{"compound": "TiBH", "space_group": "R3̄m", "method": "DFT (PBE)", "density [g/cm³]": 4.20, "energy above competing phases [meV/atom]": 11, "cohesive energy [eV/atom]": 5.37, "states at Fermi level [per eV per atom]": 0.18}
{"compound": "lithium copper iron sulfide LiCuFe₂S₄", "space_group": "Pc", "method": "DFT (r2SCAN)", "volume [Å³ per atom]": 18.9}
{"compound": "Zr₈Mo₄O₄₉P₈", "space_group": "P1", "method": "hybrid DFT (HSE06)", "energy of formation [eV per atom]": -2.71}
{"compound": "Cs2ZrCl6", "space_group": "Fm-3m", "method": "r2SCAN+rVV10", "net moment [μB per atom]": 0.00}
{"compound": "monazite-type lead selenate", "method": "hybrid DFT (HSE06)", "computed least direct gap [eV]": 5.20, "computed band gap with spin-orbit coupling [eV]": 4.83, "density [g/cm³]": 6.28, "energy above competing phases [meV/atom]": -96, "observed": "band gap = 4.3 eV (powder, diffuse reflectance), density = 6.37 g/cm³ (293 K)"}
{"compound": "PrSeS", "space_group": "P2₁/c", "method": "hybrid DFT (HSE06)", "remark": "4f levels left out", "computed least direct gap [eV]": 1.46}
{"compound": "cadmium manganese telluride CdMn₂Te₄", "space_group": "Fd3̄m", "method": "DFT (r2SCAN)", "energy of formation [eV per atom]": -0.46}
{"compound": "sodium chromite", "space_group": "Fd3̄m", "method": "DFT (r2SCAN)", "net moment [μB per atom]": 0.00}
{"compound": "cryolite-type DyNa₃Cl₆", "method": "DFT (PBE)", "remark": "4f moments left out", "net moment [μB per atom]": 0.00}
{"compound": "OsOBr", "space_group": "Pmmn", "method": "r2SCAN+D3", "density [g/cm³]": 8.84, "energy above competing phases [meV/atom]": 505, "states at Fermi level [per eV per atom]": 0.39}
{"compound": "Cs2HgPdF6", "space_group": "Fm-3m", "method": "DFT (r2SCAN)", "net moment [μB per atom]": 0.00}
{"compound": "CoNaGeO₄", "space_group": "P2/m", "method": "DFT (r2SCAN)", "energy of formation [eV per atom]": -1.72}
{"compound": "ZnBe4O5", "space_group": "I-4", "method": "hybrid DFT (HSE06)", "computed band gap [eV]": 6.89}
{"compound": "lanthanum manganese nitride LaMnN₂", "space_group": "Pmmn", "method": "DFT (r2SCAN)", "shear modulus [GPa]": 93.3, "Young's modulus [GPa]": 235}
{"compound": "Bi2SiO5", "space_group": "Cmc21", "method": "r2SCAN+rVV10", "shear modulus [GPa]": 53, "Young's modulus [GPa]": 133}
{"compound": "NaLuF4", "space_group": "P4/mmm", "method": "DFT (r2SCAN)", "energy of formation [eV per atom]": -3.94}